According to r2SCAN, a (11-20) slab of ordered ZnSe0.2Te0.8 in R3m, rhombohedral (4.2 Å thin film) has an ionization potential of 5.69 eV.
At the PBEsol level, the neutral point defect v_P in ordered Al0.75Ga0.25P in P-43m, cubic (supercell of 32 atoms) shows a mean outward relaxation of the nearest neighbours around the defect of -0.208 Å and a maximum displacement of a host atom from its unrelaxed position of 0.234 Å.
When InN (P63mc) is measured, the volume is 15.39 Å³/atom (diffraction). At the PET-OMAD-S+D3(BJ) (machine-learned potential) level, indium(III) nitride shows an atomic volume of 15.2 Å3/atom.
According to PBE, the neutral point defect v_P in orthorhombic tungsten phosphide (supercell of 32 atoms) has a DOS near E_F (about ±0.4 eV) of 0.524 states/eV per atom.
According to revTPSS, a (11-20) slab of CdSnMoO6 in P312, trigonal (10.7 Å thin film) (remark: doubtful: it includes the strain energy of another functional's geometry) has a surface energy σ of 0.82 J/m².
According to r2SCAN, LaCo2Ge in R-3m, rhombohedral has an atomic volume of 17.8 Å3/atom.
At the PBE+D3(BJ) level, PtSiSe2TeS in Cm, monoclinic shows an a-axis lattice constant of 12.72 Å, a b lattice parameter of 3.627 Å, a lattice constant c of 6.259 Å, a ρ of 7.129 g/cm3, a mean NN distance of 2.440 Å and a ∠(a, c) of the conventional cell of 119.3 °.
At the PBE+D3(BJ) level, Cr substituting for Mo in WMoSSe3 in P3m1 (1 in 4) (remark: doubtful) shows a calculated largest energy gap near the Fermi level of 0.452 eV and a calculated energy gap between occupied and unoccupied states of 0.452 eV.
At the PBEsol level, the point defect Ge_In in a sheet of BiInS3 (1/7 substitution) shows an a-axis lattice constant of 3.870 Å, a thickness between the outermost atoms of 6.303 Å, an average distance from the dopant site to its 6 nearest neighbors of 2.634 Å and a per-atom area change ΔA/A_0 of -0.947 %.
At the PBE level, a slab model of the (100) surface of RhCo (thickness ≈ 8 Å, indexed as {0001} in the underlying hexagonal cell, Ni substituted for the outermost Co) shows a DOS near E_F (about ±0.2 eV) of 1.458 states/eV per atom, a spin polarization near the Fermi level of -12.90 % and a maximum spin magnetic moment on a single atom of 1.924 Bohr magnetons.
At the PBE level, ordered WGe0.5Si1.5 in Amm2, orthorhombic (remark: doubtful) shows a DOS near E_F (about ±0.2 eV) of 0.112 states/eV per atom.
At the PBEsol level, the point defect P_N (next to 3 Hf and 3 Ti) in Hf2Ti2CN3 in R-3m, rhombohedral (8.33% P substitution) shows an a-axis lattice constant of 3.143 Å, a lattice constant c of 30.55 Å, an average distance from the dopant site to its 6 nearest neighbors of 2.361 Å and an atomic volume change ΔΩ/Ω_0 of 3.345 %.